Simulation summary

Li2MnVO4 [Imma] by r2SCAN+rVV10 => maximum magnetic moment on an individual atom 3.26 μB, net magnetization 0.00 T
Ba2La2Mn4O11 [I4/mmm], double counting: following, kelvin: 600 by PBEsol+DMFT at 600 K => magnetic-ion contribution to the states at the poorer edge of that gap 65 %
RbZnIn2P3 [P3m1] by DFT-r2SCAN => E_form -0.45 eV atom⁻¹
SrCuO2Br [Cmcm] by r2SCAN+rVV10 => crystallographic density Dx 4.64 g/cm3, cohesive energy of the solid 4.47 eV atom⁻¹
K2CoBr4 [P2_1/m] by DFT-r2SCAN => E_form -1.44 eV atom⁻¹
LiMgFeF6 [P4_2nm] by PBE+U => total magnetic moment per atom 0.00 μ_B/atom
PbPtO3 [P6_3] by DFT-HSE06 => total magnetic moment per atom 0.00 μ_B/atom
Tl2Zn3Se4 [Ibam] by r2SCAN+rVV10 => crystallographic density Dx 6.82 g/cm3, cohesive energy of the solid 2.93 eV atom⁻¹
PbYCl5 [C2] by r2SCAN+rVV10 => volume per atom 24.9 Å3/atom
Ca2MgP2 [Ibam] by DFT-r2SCAN => volume per atom 23.6 Å3/atom
LiAuCl2 [P4_2/mcm] by rev-vdW-DF2 => E_form -1.03 eV atom⁻¹
EuNi2Pt3H3 [P6mm] by DFT-r2SCAN => bulk modulus K 152 GPa
IrZn2In [Cmcm] by DFT-r2SCAN => bulk modulus K 72 GPa
TiReO4 [C2/m] by DFT-r2SCAN => E_form -2.44 eV atom⁻¹
Cr4Re2B3 [I4/mcm] by DFT-r2SCAN => volume per atom 10.2 Å3/atom
KTiBr3 [P63/mmc] by r2SCAN+rVV10 => crystallographic density Dx 3.72 g/cm3, cohesive energy of the solid 3.66 eV atom⁻¹
Ba2HgBi2 [Ibam] by DFT-HSE06 => calculated band-gap energy 0.00 eV
Ca4LaO(BO3)3 [Cm] by DFT-PBE => total magnetic moment per atom 0.00 μ_B/atom
NaCuSe [P6_3/mmc] by HSE06+D3 => total (electronic + ionic) dielectric constant 10.4
Cr3N2 [I4/mmm] by DFT-PBE => bulk modulus K 216 GPa
VWMo [Fmm2], (001) facet by DFT-r2SCAN => E_surf 3.18 J/m2
Na2CuTaSe4 [I222] by DFT-r2SCAN => calculated min. direct gap 2.32 eV
full-Heusler Co2HfSi, transition: Curie by PBE force theorem, mean field => mean-field TC from force-theorem exchange parameters 582 K
ScTiCu2 [P4/mmm] by DFT-PBE => E_form -0.16 eV atom⁻¹
Ba6NiSnGe [Immm] by DFT-PBE => total magnetic moment per atom 0.00 μ_B/atom
PbFeU6O16 [Immm] by r2SCAN+U+rVV10 (remark: the magnetic order is undecided) => total magnetic moment per atom 0.50 μ_B/atom
RbFeSBr2 [Immm] by r2SCAN+rVV10 => total magnetic moment per atom 0.00 μ_B/atom
GdCmO3 [P-3m1] by DFT-HSE06 => calculated band-gap energy 4.80 eV
LaVI6 [R3] by r2SCAN+rVV10 => E_form -1.17 eV atom⁻¹
RuOsAl2 [Fm-3m] by DFT-r2SCAN => total magnetic moment per atom 0.00 μ_B/atom
CaIr2Be2 [P4/nmm] by DFT-r2SCAN => E_form -0.42 eV atom⁻¹
NaLuS2 [I4_1/amd] by DFT-r2SCAN => volume per atom 21.1 Å3/atom; vs experiment: NaLuS2 (R-3m): volume = 21.49 Å³/atom (293 K, diffraction)